Mg5HgS6 (magnesium mercury sulfide) (P3m1) | RPBE | computed minimum vertical band gap 1.801 eV
Fe3CoPt2 (P3m1) | DFT (PBE) | mean density of states in a window of roughly ±0.2 eV centred on E_F 1.159 states/eV per atom | spin polarisation in the vicinity of the Fermi level -50.35 % | largest local magnetic moment (spin contribution) 2.748 μ_B
Si8GeCSn6 (Cm), uniaxial strain ∥ [001]: +1.6% | DFT (PBE) | unit-cell edge length a 14.23 Å | lattice constant b 8.212 Å | c lattice constant 8.165 Å | theoretical density 4.330 g/cm^3 | mean nearest-neighbour distance 2.372 Å | min. C–1NN distance 2.013 Å
B20 RuGe (P2_13), at a pressure of 3 GPa | r2SCAN meta-GGA | volume 14.1 A^3/atom
BiSbSe3 (Cc) | PET-OMAD-S (machine-learned potential) (remark: doubtful: it relaxed to a cell whose proportions differ from the given one's by over 8%; without LO-TO splitting) | ω_max(Γ) 194 1/cm
ordered Ge0.125Si0.875C (R3m) | DFT (PBE) | volume 10.7 A^3/atom
Nb4CN3 (P3m1), biaxially strained by -2.25% in the (0001) plane | DFT (PBE) | unit-cell edge length a 3.146 Å | c lattice constant 12.17 Å | theoretical density 6.778 g/cm^3 | mean nearest-neighbour distance 2.004 Å | min. Nb–1NN distance 1.975 Å | longest center-to-vertex distance in the Nb coordination polyhedron 2.113 Å
V2CN (R-3m) | RPBE | mean density of states in a window of roughly ±0.2 eV centred on E_F 0.559 states/eV per atom | mean carrier speed at the Fermi energy 3.667 10⁵ m/s
zinc-blende CuCl (F-43m), +1% uniaxial strain along [001] | MACE-MPA-0 (machine-learned potential) | E_strain 0.104 meV per atom | σ_uniaxial (tensile > 0) 0.160 GPa
Ba2LaTaO6 (barium lanthanum tantalum oxide) (R-3) | SevenNet-0 (machine-learned potential) | volume 16.6 A^3/atom
NbSn2Te6 (C2/m) | DFT (PBEsol) | volume 29.3 A^3/atom
Cr3Ge (chromium germanide) (Pm-3m), biaxially strained by -1.5% in the (111) plane | r2SCAN meta-GGA (remark: doubtful: the average over energy may be far from the value at the Fermi level itself, and can even change the other way) | mean density of states in a window of roughly ±0.2 eV centred on E_F 1.124 states/eV per atom
cubic PbTiO3 (Pm-3m) | DFT (PBEsol) | Hill shear modulus 98.75 GPa | aggregate Young's modulus Y (VRH) 252.8 GPa | C11 321.3 GPa | C12 126.3 GPa | C44 99.58 GPa; vs experiment: C11 234 GPa (cubic paraelectric, 783 K), C44 62 GPa (cubic paraelectric, 783 K); PbTiO3 (P4mm): Young's modulus 81 GPa (298 K)
ScNbC2 (scandium niobium carbide) (R-3m), biaxially strained by +1% in the (0001) plane | MACE-MPA-0 (machine-learned potential) | E_strain 3.038 meV per atom | average of the two in-plane principal stresses (tension taken as positive) 4.029 GPa
KNaGa2Te4 (I422), +1% uniaxial strain along [110] | MACE-MPA-0 (machine-learned potential) | volume 32.0 A^3/atom
PtPdGeSi (Pm), at a pressure of 7.5 GPa | rVV10 | computed E_g 0.00 eV
CsNaI2 (P-3m1) | DFT (PBE) | Debye temperature from elastic constants 107.6 K
ordered CdSe0.5S0.5, 2D form | rev-vdW-DF2 | ionisation energy 5.19 eV
spinel sodium molybdate, biaxially strained by +1.5% in the (111) plane | DFT (PBE) | lowest Γ-point phonon frequency excluding acoustic modes (imaginary reported as negative) 103.4 1/cm | average high-frequency dielectric constant 2.838 | directionally averaged long-wavelength refractive index 1.685 | refractive index difference n_e − n_o 0.000; vs experiment: unstrained Na2MoO4 (Fd-3m): refractive index 1.714
Ag5FBr4 (I4/mmm), at 6 GPa | GFN1-xTB (tight binding) | volume 22.4 A^3/atom
InGa3Al2P6 (Cm) | DFT (PBE) | computed minimum vertical band gap 1.425 eV
ScLuO3 (scandium lutetium oxide) (P3m1), biaxially strained by +2.4% in the (0001) plane | DFT (PBE) | E_strain 11.65 meV per atom | average of the two in-plane principal stresses (tension taken as positive) 6.152 GPa
rutile titanium dioxide, biaxially strained by +2.4% in the (100) plane | DFT (PBEsol) (remark: without LO-TO splitting) | ω_max(Γ) 774 1/cm; vs experiment: unstrained TiO2 (rutile, P42/mnm): highest zone-centre phonon 826 cm⁻¹ (single crystal, B2g mode)
MgFeF4 (magnesium iron fluoride) (Cmmm) | DFT (PBE) | heat of formation -2.78 eV atom⁻¹
γ-iron orthosilicate (Fd-3m) | DFT (PBE) | volume 10.1 A^3/atom; vs experiment: volume 9.98 Å³/atom (293 K, diffraction)
CdZn2Te3 (cadmium zinc telluride) (I-4m2), +3% shear, axes [001] and [110] | PET-MAD-S 1.6 (machine-learned potential) (remark: without LO-TO splitting) | ω_max(Γ) 185 1/cm
GaHO2, 2D form | DFT (PBE) | electron affinity (EA) 3.16 eV
B2AlAsSb2 (P3m1) | DFT (PBEsol) (remark: without LO-TO splitting) | ω_max(Γ) 609 1/cm
MgAg2SiTe4 (I-4) | MACE-MPA-0 (machine-learned potential) (remark: without LO-TO splitting) | ω_max(Γ) 301 1/cm
ScGe2SbSe5 (P3m1) | DFT-LDA | lowest Γ-point phonon frequency excluding acoustic modes (imaginary reported as negative) 35.15 1/cm
GaAs (P63/mmc), on the lattice of AlAs | PBE+D3(BJ) | mean density of states in a window of roughly ±0.2 eV centred on E_F 0.376 states/eV per atom | mean carrier speed at the Fermi energy 8.414 10⁵ m/s
Zr4CN3 (R-3m), biaxially strained by -0.75% in the (10-10) plane | DFT (PBEsol) | c lattice constant 31.49 Å | theoretical density 7.298 g/cm^3 | mean nearest-neighbour distance 2.273 Å | min. C–1NN distance 2.281 Å | longest center-to-vertex distance in the C coordination polyhedron 2.290 Å | strain perpendicular to the (10-10) plane 0.518 %